First-principles data

HSE06 gives Re$_{3}$Pt$_{12}$Cu (P4/mmm, tetragonal) a cell volume per atom of 14.8 Å³/atom.
optB88-vdW predicts that C10H8Br2Cl2N2Pt (P-1) (at 2 GPa) has a cell volume per atom of 11.7 Å³/atom. In the lab, C10H8Br2Cl2N2Pt (P-1) at ambient pressure shows a volume of 13.07 Å³/atom (150 K, diffraction).